First-principles data

| compound | space group | system | method | volume [Å3/atom] | measured |
|---|---|---|---|---|---|
| Cd3Hg2S3Te2 | R3m | - | PET-OMAD-S (machine-learned potential) | 28.5 | - |
| TiRhPtCu | Pmmm | - | LDA | 13.3 | - |
| CaRb2F2I2 | I4/mmm | - | SevenNet-0 (machine-learned potential) | 31.6 | - |
| Sc4InN5 | I4/m | -0.75% (001) biaxial strain | PBEsol | 11.4 | - |
| simple hexagonal Si | P6/mmm | started as P6/mmm | r2SCAN | 15.0 | Si (Fd-3m): volume 20.02 Å³/atom (300 K, diffraction) |
| AgLi2F3 | P-3m1 | - | LDA | 9.2 | - |
| BaCuBiS3 | P21/m | +0.75% uniaxial strain along [010] | PBEsol | 24.5 | - |
| InBi3S6 | R3m | - | r2SCAN+D3(BJ) | 25.1 | - |
| Zr2Hf2CN3 | P3m1 | -1.5% (0001) biaxial strain | PBEsol | 11.5 | - |
| Zr2SnTiTe8 | C2/m | +3% biaxial strain in the (001) plane | rev-vdW-DF2 | 32.1 | - |
| SrBaCl4 | P4/mmm | +2.4% (110) biaxial strain | HSE06 | 31.9 | - |
| TiMo3S7Te | Pm | - | r2SCAN+D3(BJ) | 19.0 | - |
| Ni7Pd3 | C2/m | - | PBEsol | 11.8 | - |
| Cu3MnSe2S2 | Cmm2 | - | optB88-vdW | 20.6 | - |
| Mo2W5Nb | P4/mmm | - | PET-OMat-S (machine-learned potential) | 16.3 | - |
| β-dichromium nitride | - | under uniaxial strain of +3% in the [1-100] direction | r2SCAN-L | 9.7 | unstrained Cr2N (P-31m): volume 9.97 Å³/atom (diffraction) |
| In2Sc2YN5 | R3m | under uniaxial strain of +1.5% in the [0001] direction | PET-OMAD-S (machine-learned potential) | 12.4 | - |
| Nb3Si2 | P4/mbm | - | PET-OMat-S (machine-learned potential) | 16.1 | - |
| In2YRbBr6 | R3 | +0.8% (10-10) biaxial strain | SevenNet-l3i5 (machine-learned potential) | 42.8 | - |
| C4H20B4Cl2N2O6 | P-1 | external pressure of 1 GPa | HSE06+D3 | 8.8 | - |
| copper cadmium germanium selenide | P1 | - | SevenNet-l3i5 (machine-learned potential) | 23.9 | - |
| CrGeAl2 | I4/mmm | - | PBEsol | 14.3 | - |
| Zr2HfSe6 | P-31c | +2% (0001) biaxial strain | r2SCAN+D3(BJ) | 26.2 | - |
| Ta8Si | I4/mmm | - | HSE06 | 17.6 | - |
| GaHgSSe | P6_3mc | - | BEEF-vdW | 26.4 | - |
| AgFeO4 | I-4 | - | PBEsol | 14.2 | - |
| C15H10O2 | P-1 | at 2 GPa | PET-OMat-S+D3(BJ) (machine-learned potential) | 8.3 | C15H10O2 (P-1) at ambient pressure: volume 9.78 Å³/atom (296 K, diffraction) |
| C8H20AuF6N4P | C2/m | external pressure of 4 GPa | r2SCAN+D3(BJ) | 7.7 | C8H20AuF6N4P (C2/m) at ambient pressure: volume 9.40 Å³/atom (90 K, diffraction) |
| Sn5SSe3Te | I4mm | - | MACE-MPA-0 (machine-learned potential) | 28.6 | - |
| Co4Mo4SiGe3 | P-43m | - | PET-OMat-S (machine-learned potential) | 14.8 | - |
| Al2Zn2FeMn3 | Fmmm | - | PBEsol | 12.6 | - |
| Al3In4Sb2As5 | R3m | - | PET-MAD-S 1.6 (machine-learned potential) | 27.8 | - |